Simulation summary

orthorhombic Sn₃GeO₈ (No. 71) | SevenNet-l3i5+D3(BJ) (machine-learned potential) | average volume per atom 11.7 Å3/atom
trigonal CuSn₂Sb₂ (No. 164), pressurized to 2 GPa | PET-MAD-S 1.6 (machine-learned potential) | average volume per atom 23.5 Å3/atom
nitratine (NaNO3) (R-3c), at 6 GPa | DFT-PBEsol | average volume per atom 10.7 Å3/atom [measured: NaNO3 (R-3c) at ambient pressure: volume 12.48 Å³/atom (293 K, diffraction)]
orthorhombic Mo₃WS₈ (No. 44) | PET-OMat-S+D3(BJ) (machine-learned potential) | average volume per atom 17.5 Å3/atom
trigonal Lu₃C₂I (No. 164) | DFT-PBE | average volume per atom 19.5 Å3/atom
trigonal Mo₃Si₅C₈ (No. 156), biaxially strained by +1.5% in the (0001) plane | DFT-r2SCAN | average volume per atom 11.6 Å3/atom
Pt3PdGe2Si2 (Pm) | DFT (LDA) | average volume per atom 15.2 Å3/atom
2H-lead(II) iodide, biaxially strained by +3% in the (0001) plane | rev-vdW-DF2 | average volume per atom 43.6 Å3/atom [measured: unstrained PbI2 (P-3m1): volume 41.79 Å³/atom (diffraction)]
InFe3O6 (R3), +3% biaxial strain in the (0001) plane | DFT-PBEsol | average volume per atom 10.8 Å3/atom
hexagonal Ni₈SiGe₃ (No. 187), pressurized to 4 GPa | DFT-r2SCAN | average volume per atom 11.1 Å3/atom
Li2TaVO6 (R3), +2% uniaxial strain along [0001] | DFT-PBE | average volume per atom 10.4 Å3/atom
In3AlN3As (Pmmm) | DFT (LDA) | average volume per atom 14.3 Å3/atom
purple plague (AuAl₂) (No. 225), -0.5% [111] uniaxial strain | EAM (force field) | average volume per atom 19.9 Å3/atom [measured: unstrained AuAl2 (Fm-3m): volume 18.00 Å³/atom (diffraction)]
AgAuCd2Bi2 (R3m), -0.5% biaxial strain in the (0001) plane | SevenNet-l3i5 (machine-learned potential) | average volume per atom 26.1 Å3/atom
Fe7Ni (Im-3m), +1.5% uniaxial strain along [110] | MACE-MPA-0 (machine-learned potential) | average volume per atom 11.9 Å3/atom
cubic iridium (No. 229) | DFT-PBEsol | average volume per atom 14.6 Å3/atom [measured: Ir (Fm-3m): volume 14.15 Å³/atom (diffraction)]
Na2PdMnF7 (Imma) | PBE+U | average volume per atom 14.2 Å3/atom
diamond-cubic silicon (No. 227), pressurized to 8 GPa | GFN1-xTB (tight binding) | average volume per atom 20.4 Å3/atom [measured: Si (Fd-3m) at ambient pressure: volume 20.02 Å³/atom (diffraction)]
In2PSb (R3m), at 4 GPa | DFT-PBEsol | average volume per atom 27.7 Å3/atom
tetragonal BaAl₂SnO₆ (No. 123) | vdW-DF-C09 | average volume per atom 10.9 Å3/atom
tetragonal RuNiAl₂ (No. 123), +3.6% [001] uniaxial strain | PET-OMat-S (machine-learned potential) | average volume per atom 13.0 Å3/atom
ZrO2 (Pca21) | MACE-MPA-0 (machine-learned potential) | average volume per atom 11.8 Å3/atom [measured: volume 11.28 Å³/atom (diffraction)]
SnSi3Ge4 (Pmm2) | DFT-PBEsol | average volume per atom 22.8 Å3/atom
orthorhombic GaAl₃As₄ (No. 25) | DFT-PBEsol | average volume per atom 23.0 Å3/atom